Computed values

crystal & symmetry & case & functional & remark & result & lab value \\
\hline
La2ScTiO6 & P4/mmm & at 2 GPa & PBE & doubtful & total magnetic moment per atom 0.04 μ_B/atom & - \\
cubic Ni-Co-Sn compound Ni$_{2}$CoSn & Fm$\bar{3}$m, No. 225 & - & PBEsol & - & density of states N(E) averaged over approximately E$_{F}$ ± 0.2 eV 1.447 states/eV per atom; Fermi-surface average of v$_{F}$ 2.004 10⁵ m/s; spin polarization ratio near the Fermi energy -62.15 %; largest single-site spin moment (m$_{max}$) 1.338 μ_B & - \\
β-AgBiSe$_{2}$ & - & under biaxial strain of +1.6% in the (10$\bar{1}$0) plane & PBE & - & out-of-plane strain ε$_{⊥}$ for the (10$\bar{1}$0) orientation -1.536 % & - \\
LuYAl2O6 & P4/mmm, #123 & - & HSE06 & - & computed lowest direct band-gap energy E$_{dir}$ 5.210 eV & - \\
orthorhombic Hf-Cr-Ga compound Hf$_{3}$Cr$_{2}$Ga$_{6}$ & Pmmn, No. 59 & - & PBE & - & volume 16.3 Å3/atom & - \\
orthorhombic Ag-In-Sn compound Ag$_{3}$In$_{3}$Sn$_{2}$ & Pmm2, No. 25 & 4 GPa & PBEsol & - & density of states N(E) averaged over approximately E$_{F}$ ± 0.2 eV 0.357 states/eV per atom & - \\
HfNbN2 & P-3m1 & - & r²SCAN & - & computed band gap E$_{g}$ 0.00 eV & - \\
orthorhombic GeSc$_{2}$Te$_{4}$ & Cmme, No. 67 & - & PBE0 & doubtful: it includes the strain energy of another functional's geometry & total-energy difference E − E(ordered I$\bar{4}$m2) 12.07 meV/atom & - \\
NiO2 & Fd-3m & - & PET-OMat-S+D3(BJ) (machine-learned potential) & - & volume 10.0 Å3/atom & - \\
rhombohedral ordered GaTe$_{0.5}$S$_{0.5}$ & R$\bar{3}$m, No. 166 & under biaxial strain of -0.5% in the (10$\bar{1}$0) plane & PET-OMat-S (machine-learned potential) & - & volume 22.3 Å3/atom & - \\
monoclinic Sn$_{3}$PbGe$_{4}$Si$_{4}$ & Cm, No. 8 & [010] axis strained uniaxially by -1% & PET-OMat-S (machine-learned potential) & - & volume 26.6 Å3/atom & - \\
orthorhombic ordered Ge$_{0.375}$Si$_{0.625}$ & Amm2, No. 38 & under biaxial strain of +4.5% in the (001) plane & r²SCAN & - & strain energy E$_{s}$ 40.86 meV/atom; half-trace of the in-plane stress tensor (compression negative) 6.561 GPa & - \\
rhombohedral In$_{5}$AlN$_{6}$ (indium aluminum nitride) & R3, No. 146 & under biaxial strain of -2.4% in the (0001) plane & WC & - & computed lowest direct band-gap energy E$_{dir}$ 0.203 eV & - \\
orthorhombic BaSrZrTiO$_{6}$ & Pmm2, No. 25 & [001] axis strained uniaxially by -0.8% & PBEsol & - & computed lowest direct band-gap energy E$_{dir}$ 2.395 eV & - \\
orthorhombic W-Mo-Pt-Ag compound W$_{3}$Mo$_{3}$PtAg & Pmmm, No. 47 & - & PBEsol & - & density of states N(E) averaged over approximately E$_{F}$ ± 0.2 eV 0.667 states/eV per atom; G$_{Hill}$ 119.6 GPa; polycrystalline Young's modulus (Hill) 314.3 GPa; Poisson's ratio ν$_{H}$ in the Hill approximation 0.314; speed of sound (longitudinal, polycrystalline) 5.348 km/s; speed of sound (shear waves, polycrystal) 2.784 km/s & - \\
orthorhombic GaAl$_{2}$AsSb$_{2}$ & Imm2, No. 44 & - & TPSS & - & computed band gap E$_{g}$ 0.65 eV & - \\
orthorhombic Ho-Eu-Pd-Ga compound HoEuPd$_{3}$Ga$_{5}$ & Cmc2$_{1}$, No. 36 & - & PBE+U & - & volume 19.1 Å3/atom & - \\
monoclinic ZrBr$_{4}$ (zirconium bromide) & P2/c, No. 13 & - & LDA & doubtful & hole eff. mass (directional harmonic avg.) 1.160 m_e & - \\
WRe$_{2}$S$_{3}$Se$_{3}$ & - & freestanding sheet, under an in-plane biaxial strain of +1% & PBEsol & - & computed band gap E$_{g}$ 0.30 eV & - \\
rhombohedral WNbC$_{2}$ (tungsten niobium carbide) & R$\bar{3}$m, No. 166 & - & revPBE & - & density of states N(E) averaged over approximately E$_{F}$ ± 0.2 eV 0.429 states/eV per atom; Fermi-surface average of v$_{F}$ 6.958 10⁵ m/s & - \\
monoclinic B$_{4}$P$_{2}$AsSb & Cm, No. 8 & - & PBE & - & computed lowest direct band-gap energy E$_{dir}$ 1.026 eV & - \\
orthorhombic FeNiB$_{2}$ (iron nickel boride) & Imma, No. 74 & - & PBEsol & - & a-axis length 2.906 angstrom; cell length b 2.942 angstrom; c lattice constant 14.51 angstrom; ρ$_{calc}$ 7.289 g/cm3; average nearest-neighbour interatomic distance 1.934 angstrom & - \\
rhombohedral ordered CdS$_{0.6}$Se$_{0.4}$ & R3m, No. 160 & - & PBEsol & - & volume 26.1 Å3/atom & - \\
orthorhombic Ta$_{3}$CP$_{2}$ & Amm2, No. 38 & - & PBEsol & - & volume 15.5 Å3/atom & - \\
orthorhombic InBAsSb & Pmm2, No. 25 & - & PBE & - & softest optical mode frequency at q = 0 (negative if unstable) 37.15 cm^-1 & - \\
rhombohedral ordered In$_{0.6}$Ga$_{0.4}$N & R3m, No. 160 & - & PBE & - & K$_{0}$ 135 GPa & - \\
tetragonal BaPbHf$_{2}$O$_{6}$ (barium lead hafnium oxide) & P4/mmm, No. 123 & 10 GPa & r²SCAN & - & a-axis length 4.074 angstrom; c lattice constant 8.143 angstrom; ρ$_{calc}$ 9.799 g/cm3; average nearest-neighbour interatomic distance 2.200 angstrom; ⟨d⟩ from the Pb site to its 12 NNs 2.873 angstrom & - \\
CuAu-ordered GaAlAs2 & P-4m2 & -0.5% biaxial strain in the (001) plane & rSCAN & - & conduction-band effective mass 0.16 m_e & - \\
rhombohedral graphite (C) & R$\bar{3}$m, No. 166 & initially R$\bar{3}$m, polymorph 2 & rev-vdW-DF2 & - & ρ$_{calc}$ 2.286 g/cm3; average nearest-neighbour interatomic distance 1.424 angstrom; a-axis length 2.466 angstrom; c lattice constant 9.944 angstrom; d$_{min}$(C–any atom) 1.424 angstrom & a = 2.46, c = 10.03 Å (graphite 3R); C (hexagonal, P63/mmc): density 2.25 g/cm³ (293 K) \\
alpha-NiS & - & - & PBEsol & without LO-TO splitting & highest phonon wavenumber at q = 0 (without LO–TO splitting) 291 cm^-1 & NiS (R3m): highest zone-centre phonon 370 cm⁻¹ (Raman) \\
monoclinic Ta$_{2}$V$_{3}$CN$_{4}$ & Cm, No. 8 & constrained to the Ta$_{2}$Nb$_{3}$CN$_{4}$ lattice & r2SCAN+rVV10 & - & computed band gap E$_{g}$ 0.00 eV & - \\
Mg2MoN2Cl & P-6m2 & - & LDA & - & ΔE$_{f}$ -0.84 eV atom⁻¹ & - \\